At the PBEsol level, hexagonal MnBaO3 [No. 186] (spins alternating (10-10) planes) shows a volume of 13.4 Å^3/atom. In the lab, MnBaO3 (P63/mmc) shows a volume of 13.54 Å³/atom (diffraction).

According to PET-MAD-S 1.6 (machine-learned potential), hexagonal TlGeN2 [No. 194] (at 3 GPa) has a volume of 15.6 Å^3/atom.

At the PBEsol level, orthorhombic ordered Ta0.5Nb0.5P [No. 25] shows a volume of 15.5 Å^3/atom.

According to PBEsol, BiInH6 [P4/mmm] (P4/mmm order with 33% unlike pairs) has a volume of 16.0 Å^3/atom.

According to LDA, trigonal ordered Ge0.75Si0.25 [No. 164] has a volume of 21.6 Å^3/atom.

At the PBE level, cubic PtCo [No. 221] shows a volume of 13.8 Å^3/atom. In the lab, PtCo (P4/mmm) shows a volume of 13.34 Å³/atom (diffraction).

At the PBE level, rhombohedral TiSnPb2O6 [No. 160] shows a volume of 13.5 Å^3/atom.

According to PET-MAD-S 1.6 (machine-learned potential), tetragonal Ag4ScMg3 [No. 123] (P4/mmm order with 50% unlike pairs) has a volume of 18.6 Å^3/atom.

At the r²SCAN level, monoclinic HfGeTi2O8 [No. 3] (+2.4% biaxial strain in the (001) plane) shows a volume of 12.0 Å^3/atom.

According to PBEsol, hexagonal InTaSe2 [No. 187] has a volume of 22.9 Å^3/atom.

According to CHGNet 0.3.0 (machine-learned potential), CoAu2Cu [C2/m] (at 6 GPa) has a volume of 14.6 Å^3/atom.

According to PBE, hexagonal ZnTe [No. 186] has a volume of 30.3 Å^3/atom. In experiments on ZnTe (P63mc), the volume is 27.59 Å³/atom (diffraction).

According to PET-OMat-S (machine-learned potential), tetragonal Ga2YLaO6 [No. 123] (at 3 GPa) has a volume of 11.5 Å^3/atom.

According to LDA, orthorhombic AgPtMo3W3 [No. 47] has a volume of 15.1 Å^3/atom.

At the PBEsol level, cubic AlPt3 (-1.6% biaxial strain in the (001) plane) shows a volume of 14.3 Å^3/atom.

At the r²SCAN level, trigonal AlAuSe2 [No. 164] shows a volume of 20.1 Å^3/atom.